| Crystal | Space group | Case | Functional | Remark | Result | expt. |
|---|---|---|---|---|---|---|
| Sc8Se3S4 | C2/m | - | DFT-r2SCAN | - | net moment 0.0 μB/atom | - |
| tetragonal spinel CuRh2O4 | - | neutral O vacancy, in the oxygen-rich limit | DFT-r2SCAN | - | defect formation energy 2.9 eV | - |
| AgAsO3 | C2/c | - | DFT-r2SCAN | - | electronic permittivity by r2SCAN 3.90 | - |
| M'-type YTaO4 | - | - | HSE06 (on a learned potential's structures, which DFT didn't relax again where its forces were small, with any size correction from that potential's own relaxations, and in HSE06's lattice) | - | migration barrier for interstitial Cu along the easiest path, by HSE06 0.594 eV | - |
| spinel ZnRh2O4 (100) | - | - | DFT-r2SCAN | may be polar | surface energy 1.9 J/m2 | - |
| ordered NaBr0.5Cl0.5 | R-3m | - | r2SCAN+rVV10 | - | volume 24 Å³/atom | - |
| cinnabar-type HgSe | - | Sn atom occupying a Se lattice site | the study of a defect (r2SCAN+rVV10, against HSE06's band edges) | - | defect's formation energy in mid-gap, under the growth that favours it 1.77 eV | - |
| GeNbTe6 | C2/m | (201) surface | r2SCAN+D4 | - | work function 4.2 eV | - |
| NbMn2Ni9 | P4/mmm | - | DFT-r2SCAN | the magnetic order is undecided | largest atomic moment 3.67 μB; magnetisation 0.95 T; size of the spin polarisation at Fermi level 18 %; lead of parallel spins over the best other order 0.0 meV per magnetic atom | - |
| Ag2ZnSnSeS3 | Cm | - | DD-r2SCANH with spin-orbit coupling | - | excess of the least direct gap over the band gap by DD-r2SCANH 0.00 eV | - |
| Mg2MnGa3 | Cmcm | - | DFT-r2SCAN | - | elongation of the equilibrium shape 1.155; flatness of the equilibrium shape 1.15; share of the equilibrium shape on its main form of face 31 %; mean surface energy of the equilibrium shape 0.93 J/m²; formation energy of a 5 nm particle -0.079 eV per atom; sphericity of the equilibrium shape 0.95 | - |
| PrPt5 | P6/mmm | face: (0 0 1) | r2SCAN+rVV10 | - | surface energy of the lowest termination of (001) 2.01 J/m²; work function of the lowest termination of (001) 3.00 eV | - |
| FeZn2 | Cmcm | - | DFT-r2SCAN | - | net moment 0.8 μB/atom | - |
| AgBiSCl2 | Cmcm | - | DFT-HSE06 | - | calculated band gap 2.0 eV | - |
| La5Pb4 (101) | Pnma | - | DFT-r2SCAN | perhaps lowered by a distortion | surface energy 0.8 J/m2 | - |
| SrZnSnSe4 | Fdd2 | neutral Zn vacancy | DFT-r2SCAN | - | change of the net moment by a vacancy 0.00 μB | - |
| Ti2Ni3Ir3 | Pmmm | - | DFT-r2SCAN | - | bulk modulus 256 GPa | - |
| La2Sn2O7 | Fd-3m | face: (1 1 1) | DFT-r2SCAN | - | surface energy of the lowest termination of (111) 1.30 J/m² | - |
| BaZnAsF | P4/nmm | - | DFT-HSE06 | - | energy of formation -2.0 eV/atom | - |
| AgGaTe2 | P-4m2 | - | r2SCAN+rVV10 | - | volume 30 Å³/atom | AgGaTe2 (I-42d): volume = 29.51 Å³/atom (diffraction) |
| Cd5TeS4 | I-4m2 | - | DFT-HSE06 | - | calculated least direct gap 1.43 eV | CdS0.8Te0.2 (alloy, wurtzite, P63mc): optical gap = 2.0 eV (film, direct allowed transition, optical transmission) |
| Pd8Si | I4/mmm | - | r2SCAN+rVV10 | - | elongation of the equilibrium shape 1; flatness of the equilibrium shape 1; share of the equilibrium shape on its main form of face 39 %; mean surface energy of the equilibrium shape 1.81 J/m²; formation energy of a 5 nm particle 0.003 eV per atom; sphericity of the equilibrium shape 0.96 | - |
| Zn3BeSe4 | I-42m | - | HSE06+D3 | - | calculated least direct gap 3.13 eV; calculated band gap with spin-orbit coupling 2.98 eV; density 5.26 g/cm³; energy above competing phases 11 meV/atom | - |
| LaNi2B2 | C2/c | - | DFT-r2SCAN | - | energy of formation -0.5 eV/atom | - |